Crystal  Symmetry  Case  Method  Remark  Result  experimental value
Hf4CN3  Pm-3m, #221  V_{C}×, 32-atom supercell, referenced to the pure elements  vdW-DF  doubtful: it includes the strain energy of another functional's geometry  formation energy 2.08 eV  -
(110) B2 rhodium aluminide surface  -  6.4 Å thick film  DFT (PBE)  -  specific surface energy 1.80 J m-2  -
indium gallium selenide (InGa3Se4)  P3m1, #156  Sn_{In}, 1 in every 4 substituted  LAK  -  calculated E_LUMO − E_HOMO 0.000 eV  -
gallium aluminum nitride (Ga2AlN3)  P3m1, #156  (11-20) surface plane, 4.8 Å thick film  hybrid DFT (HSE06)  -  calculated bandgap 2.43 eV  Ga2AlN3 (alloy, P63mc): band gap = 4.09 eV (film, photoluminescence peak)
ReO3-type tungsten(VI) oxide  -  V_{O}×, simulation box of 32 atoms  DFT (PBE)  doubtful: the moment doesn't fit the electron count, so bands are partly filled on this k-mesh  net magnetic moment of the simulation cell (spin only) 0.654 μ_B; highest spin moment of any atom 0.144 μ_B  -
gallium aluminum oxide (Ga3AlO6)  Cm, #8  V_{Ga}× (site 1 of 3), simulation box of 30 atoms  DFT (PBE)  -  average outward movement of the atoms coordinating the defect site 0.175 Å; largest displacement of a host atom 0.342 Å  -
GeSSe  P3m1, #156  ultrathin sheet, 1-layer slab  TPSS  doubtful: the gap is so narrow that the bands may be crossed or inverted  calculated bandgap 0.12 eV  -
(11-20) Pb2SSe surface  R-3m, #166  8.6 Å thick film  hybrid DFT (HSE06)  -  calculated minimum direct band gap 1.956 eV  bulk PbS0.5Se0.5 (alloy, Fm-3m): band gap = 0.33 eV (300 K)
MgCd2ZnO4  P3m1  Ga substituting for Cd (site 1 of 2), 1 in 8  PET-OMat-S (machine-learned potential)  -  substitution energy E_sub -1.80 eV  -
GeSiC2  R3m, #160  C_{Si}×, simulation box of 28 atoms  DFT (PBEsol)  -  average outward movement of the atoms coordinating the defect site -0.226 Å; largest displacement of a host atom 0.234 Å  -
(001) hafnium titanate surface  P2/c, #13  5.1 Å thick film  DFT (PBEsol)  -  calculated bandgap 2.93 eV  HfTiO4 (orthorhombic, Pbcn): optical gap = 3.42 eV (film, annealed, indirect allowed transition, XPS Hf:Ti 0.38:0.62, optical absorption)
NbV3O8  Cmmm  -  DFT (r2SCAN)  -  a-axis lattice constant 6.489 Å; cell length b 6.526 Å; c lattice constant 5.840 Å  -
Pd2GeSi  P21/m  (010) surface, 3.5 Å film  DFT (PBE)  doubtful: it includes the strain energy of another functional's geometry  specific surface energy 1.13 J m-2  -
vanadium(V) oxide  Pnma, #62  v_{V}× (5-fold site), simulation box of 28 atoms  DFT (PBE)  doubtful  highest spin moment of any atom 0.921 μ_B  -
NbSSe  P-3m1, #164  ultrathin sheet, 1-layer slab  PBE+D3(BJ)  -  cleavage energy Ecl 0.54 J m-2  -
Al2Ga4Se5S  -  ultrathin sheet  PBE0@PBE  -  calculated bandgap 3.70 eV  -
MgHgSi2S6  R3, #146  -  MACE-MPA-0 (machine-learned potential)  -  elastic stiffness c44 15.73 GPa; ω_max(Γ) of the simulation cell 419.5 1/cm; ν (Hill average) 0.306; polycrystalline longitudinal sound velocity 5.120 km/s; vt (polycrystal) 2.706 km/s; θD from elastic constants 335.7 K  -
YCl3  C2/m  sheet, 2 layers  DFT (PBE)  -  calculated bandgap 4.81 eV  -
tantalum vanadium niobium nitride (TaV2Nb3N6)  P-62m, #189  (10-10) surface plane, 13.0 Å thick film  PET-OMAD-S (machine-learned potential)  -  specific surface energy 2.76 J m-2  -
platinum nickel germanide (PtNiGe)  I-4m2, #119  (100) surface plane, 7.7 Å thick film  DFT (PBEsol)  doubtful: it includes the strain energy of another functional's geometry  specific surface energy 1.69 J m-2  -
BiSbTe3  P21/m, #11  ultrathin sheet, 1-layer slab  r²SCAN+D3(BJ)  -  IP 5.31 eV  -
SrPtZnGa intermetallic  R3m, #160  (11-20) surface plane, 10.9 Å thick film  DFT (PBEsol)  -  specific surface energy 1.00 J m-2  -
(110) GeSiO4 surface  I41md, #109  8.6 Å thick film  PBE0@PBE  -  calculated bandgap 5.66 eV  -
scandium indium nitride (Sc4InN5)  C2/m, #12  -  DFT (PBEsol)  -  heat of formation -1.60 eV/atom  -